Simulation summary

formula	symmetry	system	method	remark	result	experiment
TiSi$_2$C$_3$	P3m1	-	evGW0@r2SCAN	-	computed E$_g$ 1.82 eV	-
cadmium cyanamide (CdCN$_2$)	R$\bar{3}$m	-	hybrid DFT (HSE06)	-	computed E$_g$ 3.44 eV	-
HfZrPtSe$_6$	P3m1	-0.5% isotropic strain within the (0001) plane	r2SCAN+SOC	-	computed direct gap E$_g$,dir 1.037 eV	-
CuIn$_2$AsSe$_2$	I$\bar{4}$m2	-	DFT (r2SCAN)	-	formation energy from the elements -0.49 eV/atom	-
Nb2RuMo	C2/m	-	DFT-PBEsol	-	average volume per atom 15.8 Å³ per atom	-
MoGeSi	I4mm	-	DFT (LDA)	-	formation energy from the elements -0.39 eV/atom	-
SrLaSi$_2$	Pmc2$_1$	-	DFT (r2SCAN)	-	electrical resistivity at 300 K 129.4 μΩ-cm	-
Ge3Si	P-6m2	-	GFN1-xTB (tight binding)	-	average volume per atom 23.7 Å³ per atom	-
Al$_2$ZrO$_5$	Cmcm	+0.5% isotropic strain within the (001) plane	DFT-PBEsol	without LO-TO splitting	highest optical phonon frequency at Γ 833 cm^-1	-
ScZrN	P-6m2	-0.75% biaxial strain in the (11-20) plane	DFT-PBEsol	-	lowest optical phonon frequency at Γ (imaginary shown as negative) 45.96 cm^-1	-
MoGeAs	P4/nmm	-	DFT-PBEsol	-	formation energy from the elements -0.11 eV/atom	-
Mo$_4$VRu	P4/mmm	-	SevenNet-0 (machine-learned potential)	-	formation energy from the elements -0.09 eV/atom	-
SiC	C2/m	-2.4% uniaxial strain along [100]	GFN1-xTB (tight binding)	without LO-TO splitting	highest optical phonon frequency at Γ 894 cm^-1	unstrained SiC (3C (zinc blende), F-43m): highest zone-centre phonon = 797.5 cm⁻¹ (292 K, FTIR reflectance)
TaMnCoAl	F$\bar{4}$3m	at 3 gigapascals	DFT-PBEsol	without LO-TO splitting	highest optical phonon frequency at Γ 345 cm^-1	-
AgScZr$_2$	P4mm	-	MACE-MPA-0 (machine-learned potential)	-	bulk modulus B$_0$ 79 GPa	-
SnV$_2$O$_6$	C2/c	-	DFT-PBEsol	-	orientationally averaged effective hole mass (harmonic average) 0.372 m_e; Hill-averaged shear modulus G$_H$ 36.26 GPa; Young's modulus (Voigt–Reuss–Hill average) 97.47 GPa; ν (Hill average) 0.344; polycrystalline longitudinal sound velocity 5.404 km/s	-
BeSiSb2	I-42d	-	DFT-PBEsol	-	bulk modulus B$_0$ 62 GPa	-
Al2Ga2P2NSb	Pmm2	-	vdW-DF3-opt1	-	average volume per atom 19.1 Å³ per atom	-
Ti$_2$MoAl$_2$	Amm2	-	r2SCAN+rVV10	-	formation energy from the elements -0.27 eV/atom	-
Y$_4$GaSi$_3$	Cm	-	DFT-PBEsol	-	average volume per atom 21.6 Å³ per atom	-
Bi2STeSe	P2/m	-	DFT (r2SCAN)	-	m$_e$* 0.14 m_e	-
Os$_4$Al$_3$Si	P4/mmm	-	RPA@PBEsol	doubtful: it includes the strain energy of another functional's geometry	formation energy from the elements -0.35 eV/atom	-
Zr$_3$MnO	Pm$\bar{3}$m	-	BLYP	-	magnetic moment per atom 0.55 Bohr magnetons per atom	-
CdMg$_3$SeTe$_3$	Amm2	-	PBEsol+D3(BJ)	-	formation energy from the elements -0.70 eV/atom	-